formula	symmetry	method	remark	top zone-centre optical mode [cm⁻¹]	experiment
KLiS	P4/nmm	r²SCAN	without LO-TO splitting	408	-
CdPo	F4̄3m	r2SCAN+rVV10	without LO-TO splitting	124	-
Cd₂OS	Cmc2₁	r²SCAN	without LO-TO splitting	466	-
SiF₄	I4̄3m	r2SCAN+rVV10	without LO-TO splitting	978	-
CrVO4-type FePO₄	-	r2SCAN+U	without LO-TO splitting	1140	-
Cr₂AlC	R3̄m	r²SCAN	without LO-TO splitting	704	-
SrHf₂F₁₁	Ibam	r²SCAN	has imaginary modes; without LO-TO splitting	611	-
CsSn₂(AsO₄)₃	R3̄c	r²SCAN	has imaginary modes; without LO-TO splitting	1003	-
monoclinic Cd(OH)₂	-	r²SCAN	without LO-TO splitting	3775	Cd(OH)2 (P-3m1): highest zone-centre phonon = 3607 cm⁻¹ (powder, infrared absorption)
CuIrF₆	P1̄	PBEsol+U	without LO-TO splitting	624	-
Ba₃Rh₂O₉	R3̄c	r²SCAN	without LO-TO splitting	714	-
CeY₄N₅	I4/m	r²SCAN	without LO-TO splitting	453	-
HoCo3B2	P6/mmm	r²SCAN	without LO-TO splitting	612	-
Na₂Ag₃Cl₈	C2/m	r2SCAN+rVV10	without LO-TO splitting	284	-
Ba₆ZrS₈	Fm3̄m	r2SCAN+rVV10	without LO-TO splitting	288	-
CsGdCdTe₃	Cmcm	r2SCAN+rVV10	without LO-TO splitting	167	-
InCrSe₃	Pnma	r2SCAN+rVV10	without LO-TO splitting	277	-
CuNiFeF₆	P4₂nm	r2SCAN+U	without LO-TO splitting	514	-
post-aragonite SrCO₃	Pmmn	r²SCAN	without LO-TO splitting	1483	SrCO3 (Pnma): highest zone-centre phonon = 1546 cm⁻¹ (298 K, Raman spectroscopy)
Cu₂ZnSnS₄	Pmn2₁	r²SCAN	without LO-TO splitting	357	Cu2ZnSnS4 (I-4): highest zone-centre phonon = 352 cm⁻¹ (single crystal, polarised Raman scattering)
Cu₂MnGaTe₄	I4̄2m	r2SCAN+rVV10	without LO-TO splitting	215	-
Ba4FeTi2O10	Cmce	r2SCAN+U	without LO-TO splitting	797	-
La3Zn3Ge2SbO14	P321	r²SCAN	has imaginary modes; without LO-TO splitting	782	-
BaCuScTe3	Cmcm	r2SCAN+rVV10	without LO-TO splitting	216	-
BaMn(BO₃)₂	R3̄	r2SCAN+U	without LO-TO splitting	1229	-
ZnCoPdO₄	Imma	r2SCAN+U	without LO-TO splitting	624	-
CaThBr₆	Pmma	r2SCAN+rVV10	has imaginary modes; without LO-TO splitting	206	-
TaO₂	Pbca	r²SCAN	without LO-TO splitting	790	-
YCuOTe	P4/nmm	r²SCAN	without LO-TO splitting	490	-
Sb₃TeSe₆	P2₁/m	r2SCAN+rVV10	has imaginary modes; without LO-TO splitting	221	-
YMo₂SbO₉	C2/c	r²SCAN	without LO-TO splitting	995	-
CaGa₂S₄	Cccm	r²SCAN	without LO-TO splitting	414	-